Simulation summary

| formula | symmetry | method | calculated bandgap [eV] | experiment |
|---|---|---|---|---|
| Co2RhSi | F-43m, cubic | r2SCAN | 0.0 | - |
| Cs4Cd2GaVSe8 | C2 | r2SCAN | 1.2 | - |
| Mn2GeSe5 | C2221, orthorhombic | HSE06+D3 | 1.7 | - |
| tetragonal copper ferrite | I41/amd, tetragonal | HSE06 | 2.1 | - |
| BiTi2O6 | P21212, orthorhombic | r²SCAN+rVV10 | 0.7 | - |
| ZnWSiN4 | R3m | r2SCAN | 0.0 | - |
| Mn2TiO6 | P42/mnm, tetragonal | HSE06 | 1.9 | - |
| VNi3P3 | Pbam | r²SCAN+rVV10 | 0.0 | - |
| VSbO4 | I41md | r²SCANh | 1.4 | - |
| ZrVSbO7 | Cc, monoclinic | r²SCAN+rVV10 | 2.5 | - |
| CrVF8 | Cmcm, orthorhombic | r²SCAN+U+rVV10 | 1.4 | - |
| GaAlO3 | R32 | r2SCAN | 5.0 | GaAlO3 (alloy, R-3c): band gap 6.45 eV (film, XPS energy-loss onset) |